{"formula": "Al2Fe3Pb", "sg": "P-6m2, no. 187", "xc": "HSE06", "magnetic moment [μB per atom]": 1.24}
{"formula": "GaHPRb", "sg": "P63mc, no. 186", "xc": "HSE06", "calculated smallest direct gap [eV]": 2.653}
{"formula": "CrSn2", "sg": "I4/mmm, no. 139", "observed": "CrSn2 (Fddd): volume 19.68 Å³/atom (diffraction)", "xc": "r²SCAN", "volume [Å³ per atom]": 18.5}
{"formula": "Ga3PSb2", "sg": "Imm2, no. 44", "xc": "PBEsol", "remark": "doubtful: the gap is so narrow that the bands may be crossed or inverted", "calculated smallest direct gap [eV]": 0.139}
{"formula": "Cl4CsCu2Tl", "sg": "I222, no. 23", "xc": "PET-OMAD-S (machine-learned potential)", "shear modulus (Hill average) [GPa]": 2.66, "Young's modulus (Hill average) [GPa]": 7.34, "Poisson's ratio (Hill average)": 0.380, "longitudinal speed of sound in a polycrystal [km/s]": 1.795, "transverse speed of sound in a polycrystal [km/s]": 0.789, "elastic Debye temperature [K]": 85.90}
{"formula": "AlAsPTl", "sg": "R3m, no. 160", "xc": "PBEsol", "formation energy [eV per atom]": -0.11}
{"formula": "Pd3Rb2Se4", "sg": "Fmmm, no. 69", "xc": "r²SCAN", "hole mass (harmonic mean over directions) [m_e]": 1.605}
{"formula": "Na2PtS2", "sg": "Cmc21, no. 36", "xc": "r²SCAN", "formation energy [eV per atom]": -1.05}
{"formula": "zinc-blende AlP", "case": "under biaxial strain of -3% in the (111) plane", "xc": "GFN1-xTB (tight binding)", "volume [Å³ per atom]": 20.6}
{"formula": "MgPb4S2SeTe2", "sg": "C2/m, no. 12", "xc": "LDA", "formation energy [eV per atom]": -0.58}
{"formula": "P3PdZr2", "sg": "P-4m2, no. 115", "xc": "PBEsol+DMFT", "calculated band gap [eV]": 0.00}
{"formula": "HfS6TiZr", "sg": "Cm, no. 8", "case": "+1.2% uniaxial deformation along [010]", "xc": "PET-OMAD-S+D3(BJ) (machine-learned potential)", "volume [Å³ per atom]": 19.4}